formula & space group & experiment & functional & computed band gap Eg [eV] \\
\hline
CoSb2O6 (cobalt antimonate) & P4_2/mnm & optical gap 1.82 eV (powder, UV-visible spectroscopy) & r²SCAN & 0.11 \\
BaH2 (barium hydride) & P4_2/mnm & - & r²SCAN & 2.30 \\
potassium lithium lutetium antimonide K2LiLuSb2 & P-4m2 & - & HSE06 & 2.04 \\
CaMnO3 (calcium manganite) & Pnma & band gap 1.55 eV (onset of optical conductivity) & HSE06 & 2.59 \\